- Sn2Bi2Te4S (Cm, No. 8): DFT (LDA) atomic volume 31.8 Å3/atom
- NaAgCdGeSe4 (I-4, No. 82): DFT (r2SCAN) atomic volume 27.4 Å3/atom
- ZnIn6SiN8 (P-42m, No. 111): r²SCAN+D3(BJ)-ATM E_form -0.26 eV/atom
- Au-Zn compound AuZn3 (P6_3/mmc, No. 194): hybrid DFT (HSE06) atomic volume 15.3 Å3/atom; vs experiment: AuZn3 (Pm-3n): volume = 15.43 Å³/atom (diffraction)
- Cd3Zn3Se2Te4 (Cm), on the lattice of Cd3Zn3S2Te4: DFT-PBEsol calculated lowest direct bandgap 0.361 eV
- AgSeO3 (P2_1/m, No. 11), +3% equibiaxial strain in (001): r²SCAN+D4 strain energy Es 9.184 meV/atom, average in-plane normal stress (+ tensile, − compressive) 3.792 GPa
- Ti-Au compound Ti2Au (I4/mmm, No. 139): hybrid DFT (HSE06) DOS near EF (about ±0.2 eV) 0.285 states/eV per atom, average band velocity magnitude at EF 5.814 10⁵ m/s, Hill-averaged shear modulus GH 68.10 GPa, aggregate Young's modulus Y (VRH) 177.7 GPa, C11 241.8 GPa, C12 77.52 GPa
- cesium sodium magnesium selenide CsNaMgSe2 (I-4m2, No. 119): vdW-DF3-opt2 orientationally averaged effective hole mass (harmonic average) 1.335 m₀